Calculated properties

- NaAlO2 [Fd-3m]: r2SCAN volume 9.2 Å³/atom
- AlLiO$_6$Si$_2$ [I-4]: r2SCAN volume 12.2 Å³/atom [observed: AlLiO6Si2 (C2/c): volume 9.74 Å³/atom (diffraction)]